Calculated properties

- YRu2Si2 (space group I4/mmm): DFT (PBEsol) electronic density of states near the Fermi level (within about 0.4 eV) 0.489 states/eV per atom
- spinel CuCr2Se4: r2SCAN meta-GGA electronic density of states near the Fermi level (within about 0.4 eV) 0.290 states/eV per atom, spin polarization near the Fermi level 51.77 %, maximum local spin moment 2.733 Bohr magnetons; vs observed: ordered moment 2.64 μB (for Cr, by polarised neutron diffraction, on a single crystal)